DFT results

PET-OMat-S (machine-learned potential) gives NbNi4 (R-3m) a C44 of 70.62 GPa, a Poisson's ratio (Voigt–Reuss–Hill average) of 0.366, an isotropic aggregate V_P of 5.309 km/s, a transverse acoustic velocity v_T in polycrystalline form of 2.437 km/s and an elastic-constant Debye temperature T_D of 352.3 K.

HSE12s+SOC predicts that CaIn (Pm-3m) (in the unit cell of CaLi) has a C44 of 23.36 GPa, an isotropic aggregate V_P of 3.236 km/s, a transverse acoustic velocity v_T in polycrystalline form of 2.045 km/s and an elastic-constant Debye temperature T_D of 209.4 K.

SevenNet-0 (machine-learned potential) predicts that MnIr2Al4 (R-3m) has a C44 of 38.88 GPa, a Poisson's ratio (Voigt–Reuss–Hill average) of 0.377, an isotropic aggregate V_P of 5.169 km/s, a transverse acoustic velocity v_T in polycrystalline form of 2.299 km/s and an elastic-constant Debye temperature T_D of 312.1 K.

PET-OMAD-S (machine-learned potential) predicts that BaMgGa4 (P6/mmm) has a C44 of 25.92 GPa, a Poisson's ratio (Voigt–Reuss–Hill average) of 0.263, an isotropic aggregate V_P of 3.713 km/s, a transverse acoustic velocity v_T in polycrystalline form of 2.105 km/s and an elastic-constant Debye temperature T_D of 247.8 K.

SevenNet-0 (machine-learned potential) gives Y3CoAl3Si2 (P-62m) a C44 of 36.88 GPa, a Poisson's ratio (Voigt–Reuss–Hill average) of 0.353, an isotropic aggregate V_P of 5.247 km/s, a transverse acoustic velocity v_T in polycrystalline form of 2.503 km/s and an elastic-constant Debye temperature T_D of 313.6 K.

GGA-PBEsol gives fcc Rh a C44 of 211.6 GPa, a Poisson's ratio (Voigt–Reuss–Hill average) of 0.254, an isotropic aggregate V_P of 6.462 km/s, a transverse acoustic velocity v_T in polycrystalline form of 3.709 km/s and an elastic-constant Debye temperature T_D of 515.1 K. In the lab, it shows a C44 of 184 GPa (single crystal), a Poisson's ratio of 0.26 (fcc, 293 K), a longitudinal speed of sound of 6 km/s (polycrystal), a transverse speed of sound of 3.64 km/s (polycrystal) and a Debye temperature of 480 K (0 K).

PET-OMat-S (machine-learned potential) predicts that Sc2Y2GaN5 (R-3m) (in the unit cell of Sc2In2GaN5) has a C44 of 110.7 GPa, a Poisson's ratio (Voigt–Reuss–Hill average) of 0.279, an isotropic aggregate V_P of 7.965 km/s, a transverse acoustic velocity v_T in polycrystalline form of 4.412 km/s and an elastic-constant Debye temperature T_D of 643.2 K.

MACE-MPA-0 (machine-learned potential) gives Sc4IrCoPt2 (R-3m) a C44 of 40.49 GPa, a Poisson's ratio (Voigt–Reuss–Hill average) of 0.353, an isotropic aggregate V_P of 4.461 km/s, a transverse acoustic velocity v_T in polycrystalline form of 2.125 km/s and an elastic-constant Debye temperature T_D of 277.3 K.

MACE-MPA-0 (machine-learned potential) predicts that ScNiCr2O6 (R3) (remark: not the ground state) has a C44 of 95.24 GPa, a Poisson's ratio (Voigt–Reuss–Hill average) of 0.302, an isotropic aggregate V_P of 8.056 km/s, a transverse acoustic velocity v_T in polycrystalline form of 4.290 km/s and an elastic-constant Debye temperature T_D of 653.1 K.

SevenNet-0 (machine-learned potential) predicts that Ta2NbWCo8 (P-4m2) has a C44 of 67.05 GPa, a Poisson's ratio (Voigt–Reuss–Hill average) of 0.384, an isotropic aggregate V_P of 4.917 km/s, a transverse acoustic velocity v_T in polycrystalline form of 2.135 km/s and an elastic-constant Debye temperature T_D of 308.6 K.

HSE predicts that cubic perovskite AgTaO3 (in the unit cell of KTaO3) has a C44 of 72.94 GPa, a Poisson's ratio (Voigt–Reuss–Hill average) of 0.288, an isotropic aggregate V_P of 6.220 km/s, a transverse acoustic velocity v_T in polycrystalline form of 3.391 km/s and an elastic-constant Debye temperature T_D of 482.8 K.

PET-MAD-S 1.6 (machine-learned potential) predicts that NbPd2Au (R-3m) has a C44 of 34.58 GPa, a Poisson's ratio (Voigt–Reuss–Hill average) of 0.442, an isotropic aggregate V_P of 3.619 km/s, a transverse acoustic velocity v_T in polycrystalline form of 1.170 km/s and an elastic-constant Debye temperature T_D of 155.6 K.